Simulation summary

| crystal | space group | system | theory | remark | result | lab value |
|---|---|---|---|---|---|---|
| double perovskite MgLa$_2$GeO$_6$ | - | -3% biaxial strain in the (0001) plane | DD-PBE0 | - | calculated smallest direct gap 6.428 eV | - |
| orthorhombic RbHg$_2$ScTe$_4$ | I222 | +0.75% shear strain between [010] and [100] | HSE | - | calculated smallest direct gap 2.371 eV; hole mass (harmonic mean over directions) 1.369 m_e; energy relative to the unstrained cell -0.361 meV/atom; shear stress 0.070 GPa | - |
| tetragonal ZrGeO$_4$ (zirconium germanate) | I4$_1$/a | - | HSE | - | calculated smallest direct gap 5.996 eV | - |
| rhombohedral HgS (mercury sulfide) | R3m | on the lattice of CdS | HSE | - | calculated smallest direct gap 0.494 eV | unstrained HgS (P3121): band gap 2.1 eV (red form) |
| trigonal PbHgS$_2$ | P3m1 | - | r²SCAN | - | calculated smallest direct gap 1.078 eV | - |
| triclinic C$_{10}$H$_{11}$NTe | P$\bar{1}$ | at 2 GPa | rVV10 | doubtful: the cell isn't fully relaxed | calculated smallest direct gap 2.562 eV | - |
| orthorhombic PbO (lead(II) oxide) | Amm2 | - | B1WC | - | calculated smallest direct gap 2.701 eV | PbO (P4/nmm): smallest direct gap 2.84 eV (300 K, optical absorption) |
| monoclinic CrO$_2$Cl$_2$ | P2$_1$ | at 1 GPa | MS1 | - | calculated smallest direct gap 2.626 eV | - |
| triclinic C$_{12}$H$_{12}$N$_2$Te$_2$ | P$\bar{1}$ | +1.5% uniaxial strain along [001] | r2SCAN+D3(BJ) | - | calculated smallest direct gap 1.574 eV | - |
| B2Br3I3 | Pm | at 6 GPa | DD-RSH-CAM | - | calculated smallest direct gap 3.912 eV | - |
| monoclinic C$_4$H$_8$N$_2$O$_4$ | C2/m | - | MN12-SX | - | calculated smallest direct gap 4.729 eV | - |
| monoclinic NbOBrI$_2$ | C2/m | at 1 GPa | vdW-DF-cx | - | calculated smallest direct gap 0.781 eV | - |